DFT results

Crystal; Symmetry; System; Method; Remark; Result; experiment
orthorhombic Ba3SiO; No. 74; external pressure of 3 GPa; r2SCANh; -; theoretical smallest valence-to-conduction band gap at the same k-point 0.461 eV; -
tetragonal KAuC2; No. 131; -; EV93; -; theoretical smallest valence-to-conduction band gap at the same k-point 2.360 eV; -
Cd4SSe2Te; I-42m; -; N12; -; mean atomic volume 28.9 Å³/atom; -
tetragonal CaCoGeSi2; No. 107; -; DFT-PBEsol; without LO-TO splitting; highest phonon wavenumber at q = 0 (without LO–TO splitting) 406 cm-1; -
hexagonal Zn4InGaO7; No. 194; -; DFT-r2SCAN; -; "lowest ω_opt(Γ) (< 0 if imaginary) 24.96 cm-1; average high-frequency dielectric constant 4.152; static refractive index n(0) averaged over directions 2.038"; -
ilmenite-type MgGeO3; -; -; DFT-PBEsol; -; mean atomic volume 9.8 Å³/atom; volume 9.67 Å³/atom (diffraction)
tetragonal Ba4CaTe5; No. 139; -; DFT-PBEsol; -; Debye temperature from elastic constants 184.3 K; -
tetragonal Sr2AlNbO6; No. 87; -2.4% [110] uniaxial strain; DFT-r2SCAN; doubtful; "E_strain 6.000 meV per atom; applied uniaxial stress (σ > 0 for tension) -7.028 GPa"; -
D019 Ti3Ga; No. 194; -; DFT-HSE06; -; formation energy per atom -0.34 eV atom⁻¹; -
trigonal NaLiTa2S4; No. 164; (0001) plane strained biaxially by -1.5%; DFT-HSE06; -; "theoretical smallest valence-to-conduction band gap at the same k-point 2.109 eV; E_strain 5.765 meV per atom; mean biaxial stress (tension positive) -3.811 GPa"; -
β-Nb2N; -; -; BLYP; doubtful: it includes the strain energy of another functional's geometry; formation energy per atom -0.84 eV atom⁻¹; formation enthalpy -255.6 kJ/mol (298.15 K, combustion bomb calorimetry)
TaNbCuAl3; R3m; +2% uniaxial strain along [1-100], other dimensions held; DFT-r2SCAN; without LO-TO splitting; highest phonon wavenumber at q = 0 (without LO–TO splitting) 529 cm-1; -
monoclinic Rb2GeSeTe; No. 11; -; DFT-HSE06; -; theoretical smallest valence-to-conduction band gap at the same k-point 1.623 eV; -
beta-WP2; -; biaxially strained by +2% in the (100) plane, cell otherwise fixed; MACE-MPA-0 (machine-learned potential); -; lowest ω_opt(Γ) (< 0 if imaginary) 80.46 cm-1; -
TlSe-type InGaSe2; -; -; DFT (LDA); doubtful; lowest ω_opt(Γ) (< 0 if imaginary) -43.36 cm-1; -
cubic NiAgIn; No. 216; -; WC; -; "density of electronic states g(E) within roughly 0.2 eV on either side of the Fermi level 0.527 states/eV per atom; average electron speed at the Fermi level 7.382 10⁵ m/s"; -
orthorhombic Ta2O5; No. 65; (001) plane strained biaxially by +2%; DFT-PBEsol; without LO-TO splitting; highest phonon wavenumber at q = 0 (without LO–TO splitting) 769 cm-1; -
cubic Zn2SiS4; No. 227; -; DFT-PBEsol; -; Δn (ne − no) 0.000; -
Ti2ZnNi3Al2; P-4m2; -; DFT-HSE06; -; theoretical band gap 0.00 eV; -
β-PbO2; P42/mnm; -0.75% uniaxial strain along [100]; DFT (LDA); -; mean atomic volume 14.1 Å³/atom; unstrained PbO2 (P42/mnm): volume 13.87 Å³/atom (diffraction)
Sc4C2SbAs; P-6m2; -; DFT-r2SCAN; -; formation energy per atom -0.98 eV atom⁻¹; -
Sr2ScLaIr; P4/mmm; -; DFT-PBEsol; -; "density of electronic states g(E) within roughly 0.2 eV on either side of the Fermi level 1.368 states/eV per atom; Voigt–Reuss–Hill shear modulus 17.06 GPa; polycrystalline Young's modulus (Hill) 44.55 GPa; elastic constant C11 68.91 GPa; elastic constant C12 11.40 GPa; elastic constant C13 21.53 GPa"; -
monoclinic HfZrS3Se; No. 6; ε = +2% along [001], all other strain components zero; DSH; -; theoretical band gap 1.85 eV; -
Heusler FeCo2Ge; -; -; DFT-r2SCAN; without LO-TO splitting; highest phonon wavenumber at q = 0 (without LO–TO splitting) 252 cm-1; -
KNbO3; Amm2; -2.4% biaxial strain in the (001) plane; DFT-r2SCAN; -; low-frequency dielectric constant 29.8; unstrained KNbO3 (perovskite, Amm2): static permittivity 700 (298 K)
trigonal Mg2HgZn3S6; No. 156; -; DFT-r2SCAN; -; mean atomic volume 21.6 Å³/atom; -
Au3TaTe4; P-43m; -; PET-OMat-S (machine-learned potential); -; formation energy per atom -0.25 eV atom⁻¹; -
TiIr4Pt; F-43m; -; PBEsol+DMFT; -; "highest long-lived on-site d-electron moment in the paramagnetic (PM) phase 0.048 μ_B; largest instantaneous d-electron local moment 1.588 μ_B; quasiparticle mass renormalisation 1.015"; -
orthorhombic SiGe; No. 44; (001) plane strained biaxially by -2.4%; DFT-PBEsol; -; lowest ω_opt(Γ) (< 0 if imaginary) 89.60 cm-1; -
In2Al2N3Sb; Cm; -; DFT-PBEsol; -; mean atomic volume 16.8 Å³/atom; -
cubic Cs2NaRhF6; No. 225; -; r2SCAN50; -; theoretical band gap 8.88 eV; -
monoclinic K2CdGeS4; No. 5; -; SG4; -; effective mass of electrons 0.35 mₑ; -